PBEsol gives 3R-silver indium oxide a volume per atom of 14.7 Å³ per atom. As measured, it has a volume of 14.63 Å³/atom (diffraction).
r²SCAN gives Ge₅Si₈C (R3m, no. 160) a volume per atom of 19.6 Å³ per atom.
r2SCAN+D3(BJ) predicts that C₄H₂₀Cl₆Ir₂O₆ (P1̄, no. 2) (-1.5% uniaxial strain along [100]) has a volume per atom of 10.9 Å³ per atom.
r2SCAN-L predicts that LaAg5Te4 (C2/m) has a volume per atom of 29.0 Å³ per atom.
MACE-MPA-0 (machine-learned potential) predicts that LuSb2O4Cl (P4/mmm) has a volume per atom of 15.2 Å³ per atom.
HSE06+D3 gives AsS2 (C2/m) (+1% uniaxial strain along [010]) a volume per atom of 23.6 Å³ per atom.
rVV10+U gives LaAgAuGa₂ (P4/nmm, no. 129) a volume per atom of 22.0 Å³ per atom.
LDA+U gives Ca₂Zn₂GeSn (P6̄m2, no. 187) a volume per atom of 21.3 Å³ per atom.
BLYP predicts that WBO4 (I-4) has a volume per atom of 17.4 Å³ per atom.
MACE-MPA-0 (machine-learned potential) predicts that Pb₂BiI (R3̄m, no. 166) has a volume per atom of 39.2 Å³ per atom.
PET-OMat-S (machine-learned potential) gives NiAgGa₄ (P4/mmm, no. 123) a volume per atom of 17.7 Å³ per atom.
r²SCAN gives Cu₃IrAl₈ (Pm3̄m, no. 221) a volume per atom of 16.1 Å³ per atom.
MACE-MPA-0 (machine-learned potential) predicts that InAl₃P₄ (Amm2, no. 38) (+2% biaxial strain in the (100) plane) has a volume per atom of 22.7 Å³ per atom.
r²SCAN gives ZrTaNi₂Si₄ (P4mm, no. 99) a volume per atom of 14.4 Å³ per atom.
r²SCAN gives orthorhombic tridymite (silicon(IV) oxide) (C222₁, no. 20) (+0.8% biaxial strain in the (010) plane) a volume per atom of 15.2 Å³ per atom. Measurements on unstrained SiO2 (C2221) find a volume of 15.08 Å³/atom (diffraction).
r²SCAN predicts that Ru2CuAl6 (Immm) has a volume per atom of 16.4 Å³ per atom.
PET-OMat-S (machine-learned potential) predicts that FeCo₃B₄ (Pm, no. 6) (-2.25% uniaxial strain along [010]) has a volume per atom of 7.8 Å³ per atom.
rev-vdW-DF2 gives In₃GaTeSe₃ (R3m, no. 160) (-1.6% uniaxial strain along [11-20]) a volume per atom of 29.8 Å³ per atom.
Tersoff (force field) predicts that SiGe (P-4m2) (+1% biaxial strain in the (100) plane) has a volume per atom of 21.6 Å³ per atom.
PBEsol predicts that TeSe (P6₃/mmc, no. 194) has a volume per atom of 24.9 Å³ per atom.
r2SCAN+D3(BJ) predicts that Sr₂Mg₂SiGe (Pmc2₁, no. 26) has a volume per atom of 25.1 Å³ per atom.
PBEsol+D3(BJ) predicts that half-Heusler MgCuSb (F-43m) (-1.5% biaxial strain in the (001) plane) has a volume per atom of 18.3 Å³ per atom. Measurements on unstrained MgCuSb (F-43m) find a volume of 19.55 Å³/atom (diffraction).
MACE-MPA-0 (machine-learned potential) predicts that In₅AlAs₃Sb₃ (Amm2, no. 38) (remark: doubtful: this method may have relaxed the cell to another structure than the given one) has a volume per atom of 26.1 Å³ per atom.
PBEsol predicts that Rh5NiCu4 (P3m1) has a volume per atom of 12.6 Å³ per atom.
r²SCAN predicts that Ca₂BiTaO₆ (Fm3̄m, no. 225) has a volume per atom of 15.1 Å³ per atom.
PET-OMat-S (machine-learned potential) gives Zr₃MoSe₆ (R3̄, no. 148) a volume per atom of 22.5 Å³ per atom.
MACE-MPA-0 (machine-learned potential) predicts that W₃Mo₄ (Fmm2, no. 42) (-0.8% uniaxial strain along [001]) has a volume per atom of 15.8 Å³ per atom.
HSE06 gives PbMg₂ZnTe₄ (Pmm2, no. 25) a volume per atom of 35.4 Å³ per atom.
PBEsol predicts that Ge₄SiC₅ (Cm, no. 8) (+1% uniaxial strain along [010]) has a volume per atom of 11.7 Å³ per atom.
HSE12s predicts that WIr₂Co (Amm2, no. 38) (remark: doubtful) has a volume per atom of 14.0 Å³ per atom.
r²SCAN predicts that Mg2V2O7 (P-1) (-1.5% biaxial strain in the (001) plane) has a volume per atom of 11.9 Å³ per atom. As measured, unstrained Mg2V2O7 (P-1) has a volume of 12.13 Å³/atom (diffraction).
PET-MAD-S 1.6 (machine-learned potential) gives Sn₂Pb₃Si₃ (Amm2, no. 38) (-1.5% biaxial strain in the (001) plane) a volume per atom of 30.9 Å³ per atom.